hybrid DFT (HSE06) gives a (100) slab of ordered Ga0.5Al0.5As0.5Sb0.5 (Pmm2) (d_slab = 10.5 Å) a calculated direct gap E_g,dir of 1.406 eV.
DFT (PBEsol) gives a (110) slab of KF (potassium fluoride) (Pm-3m) (d_slab = 6.7 Å) a calculated direct gap E_g,dir of 4.714 eV. As measured, bulk KF (Fm-3m) has a band gap of 10.9 eV.
DFT (PBEsol) gives a (100) slab of Mg3SSe2 (Immm) (d_slab = 5.7 Å) a calculated direct gap E_g,dir of 0.340 eV.
hybrid DFT (HSE06) predicts that MgCu2SnSe4 (Pmn21) has a calculated direct gap E_g,dir of 1.058 eV.
sX-LDA gives InSeO3F (P-1) a calculated direct gap E_g,dir of 4.959 eV.
hybrid DFT (HSE06) gives the (100) surface of Cd2ZnS2Te (Imm2) (8.3 Å film) a calculated direct gap E_g,dir of 2.311 eV.
hybrid DFT (HSE06) gives a (100) slab of Ag2HgGeTe4 (I-42m) (d_slab = 15.8 Å) a calculated direct gap E_g,dir of 1.099 eV.
HSE12 predicts that the (100) surface of CsNa2CuS2 (I4/mmm) (7.4 Å film) (remark: doubtful: the cells may differ in a second way, such as a distortion that only some of them made, so their differences needn't come from the stated change) has a calculated direct gap E_g,dir of 2.748 eV.
DFT (r2SCAN) gives a (110) slab of ordered Sn0.8Ge0.2Te (I4) (d_slab = 13.9 Å) a calculated direct gap E_g,dir of 1.038 eV.
DFT (PBEsol) gives a (010) slab of La2WN4 (Fddd) (d_slab = 13.3 Å) a calculated direct gap E_g,dir of 1.178 eV.
hybrid DFT (HSE06) gives the (110) surface of Hg2SeTe (I-42d) (6.7 Å film) a calculated direct gap E_g,dir of 1.370 eV.
hybrid DFT (HSE06) gives a (11-20) slab of KBiSe2 (R3m) (d_slab = 6.3 Å) a calculated direct gap E_g,dir of 1.821 eV. In the lab, bulk KBiSe2 (alloy, Fm-3m) shows a band gap of 0.84 eV (diffuse reflectance).
hybrid DFT (HSE06) predicts that the (010) surface of LiO (Pnma) (9.8 Å film) has a calculated direct gap E_g,dir of 4.288 eV. Measurements on bulk LiO (P63/mmc) find an optical gap of 3.0 eV (powder, 295 K, UV/Vis diffuse reflectance).
HSEsol predicts that a (100) slab of ordered Cd0.2Hg0.8Se0.4Te0.6 (I-4m2) (d_slab = 9.0 Å) has a calculated direct gap E_g,dir of 1.203 eV.
HSE06+D3(BJ) gives a two-dimensional crystal of AsP3 (Pm) (2-layer stack) a calculated direct gap E_g,dir of 1.865 eV.
HISS gives ZrSn3Se8 (P2/m) a calculated direct gap E_g,dir of 1.144 eV.
r²SCAN+D3(BJ)-ATM gives the (010) surface of ZnSiO3 (Pnc2) (7.2 Å film) a calculated direct gap E_g,dir of 3.479 eV.
TASK gives a (110) slab of Li4UO5 (I4/m) (d_slab = 14.2 Å) a calculated direct gap E_g,dir of 2.554 eV.
HSE12 gives the (10-10) surface of YScN2 (R-3m) (3.8 Å film) a calculated direct gap E_g,dir of 3.081 eV.
DFT (r2SCAN) gives the (110) surface of CdZnTe2 (Pmc21) (3.8 Å film) a calculated direct gap E_g,dir of 2.365 eV.
HSE06+D3(BJ) predicts that TiSnS3Se (Cm) (remark: doubtful) has a calculated direct gap E_g,dir of 1.229 eV.
hybrid DFT (HSE06) predicts that a (11-20) slab of Al2WO6 (P-31m) (d_slab = 9.5 Å) has a calculated direct gap E_g,dir of 4.108 eV.
DFT (LDA) predicts that a two-dimensional crystal of AlPSiS (P3m1) (2-layer stack) has a calculated direct gap E_g,dir of 1.618 eV.
HSE03 predicts that the (001) surface of BaCdO2 (Pnma) (17.9 Å film) has a calculated direct gap E_g,dir of 2.321 eV.